DFT results

wurtzite aluminum antimonide by HSE06@PBE => computed band gap Eg 1.51 eV; vs observed: AlSb (F-43m): band gap 1.65 eV (300 K)
Ge2Sb2Se5 [No. 164], two-dimensional (2D) nanosheet, number of layers: 1 by rSCAN => computed band gap Eg 0.75 eV
Ga3AlP4 (gallium aluminum phosphide) [No. 25] by HSE06@PBE => computed band gap Eg 2.33 eV
InAl2P3 [I-4m2], (100) surface, 5.9 Å film by HSE06@PBE => computed band gap Eg 1.07 eV
BeZnO2 (beryllium zinc oxide) [No. 31] by HSE06@PBE => computed band gap Eg 4.24 eV
Sb2AsPO8, two-dimensional (2D) nanosheet by HSE06@PBE => computed band gap Eg 5.01 eV
ZrPtS2Se2 [No. 6], two-dimensional (2D) nanosheet, 2 ML by DFT-LDA => computed band gap Eg 0.38 eV
Sn2Sb2Se5 [No. 8] by HSEsol => computed band gap Eg 0.00 eV
CdHg2Te3 [Imm2], (010) surface, 20.7 Å film by GGA-PBE => computed band gap Eg 0.35 eV
delta-GaSe [P63mc] by HSE06@PBE => computed band gap Eg 1.70 eV; vs observed: GaSe (P63mc): band gap 2.3 eV (film, 3 layers, 77 K, scanning tunnelling spectroscopy)
WS2 [P63/mmc] by HSE => computed band gap Eg 1.46 eV; vs observed: band gap 1.4 eV (indirect, bulk)
BiAsSeTe2 [No. 160], two-dimensional (2D) nanosheet, 3 ML by PBE+D3(BJ) => computed band gap Eg 0.32 eV
(110) cubic boron arsenide surface [No. 216], 13.5 Å slab by PBE0@PBE => computed band gap Eg 1.71 eV; vs observed: BAs (cubic, F-43m): band gap 2.1 eV (single crystal, (110) face, approximate, interior of cleaved surface, p-type, possible tip-induced band bending, scanning tunnelling spectroscopy)
Ta-W compound TaW [No. 65], (100) surface plane, 8.0 Å slab by PW91 => computed band gap Eg 0.00 eV
Al5PSb2As2 [No. 8] by PBE0@PBE => computed band gap Eg 2.08 eV
SnSSe [No. 156], two-dimensional (2D) nanosheet, 5 ML by DFT-LDA => computed band gap Eg 0.65 eV; vs observed: SnSSe (alloy, P-3m1): band gap 1.59 eV (nanostructure, diffuse reflectance)
InCu2Sb (indium copper antimonide) [No. 187], (11-20) surface plane, 10.5 Å slab by r²SCAN+rVV10 => computed band gap Eg 0.00 eV
WTiO4 (tungsten titanium oxide) [No. 113] by GGA-PBE => computed band gap Eg 0.00 eV
germanium diselenide, (110) surface slab, ≈7-Å-thick layer by HSE => computed band gap Eg 0.00 eV
In2TeSe [No. 8] by HSE06@PBE => computed band gap Eg 0.83 eV
Zr-Sn compound ZrSn2 [No. 70], (010) surface plane, 12.1 Å slab by r²SCAN => computed band gap Eg 0.00 eV
(11-20) Al2CS surface [No. 156], 3.5 Å slab by HSE06@PBE => computed band gap Eg 2.70 eV
TaW3S8 (tantalum tungsten sulfide) [No. 8], two-dimensional (2D) nanosheet, 2 ML by optB86b-vdW => computed band gap Eg 0.00 eV
LiGaSSe [Pmn21] by HSE06@PBE => computed band gap Eg 1.67 eV